Simulation summary

PBEsol gives ZrTiC2 (P4/mmm) (1 + 1 superlattice) a V/N of 11 Å³/atom.
r²SCAN+D3(BJ) predicts that Pb3La (Pm-3m) has a V/N of 30 Å³/atom. Measurements on Pb3La (Pm-3m) find a volume of 29.52 Å³/atom (diffraction).
CHGNet 0.3.0 (machine-learned potential) predicts that 3R-CuLaO2 (at a pressure of 4 GPa) has a V/N of 18 Å³/atom. As measured, CuLaO2 (R-3m) at ambient pressure has a volume of 18.10 Å³/atom (diffraction).
PBEsol predicts that beta-elemental tin (I41/amd) has a V/N of 27 Å³/atom. In the lab, Sn (I41/amd) shows a volume of 27.06 Å³/atom (298 K, diffraction).